First-principles data

DFT (r2SCAN) run on BaZrSi3O9 (P-6c2) finished: static dielectric constant ε_0 = 9 [expt.: static permittivity 7.68 (polycrystal, microwave resonance)]
r2SCAN and HSE06 run on CuBa2TeO6 (I4/mmm, no. 139) finished: static dielectric constant ε_0 = 17
r2SCAN+U run on CoLaTeO6 (P312, no. 149) finished: static dielectric constant ε_0 = 14
r2SCAN and r2SCAN+rVV10 run on Ca5MgSe6 (C2/m) finished: static dielectric constant ε_0 = 12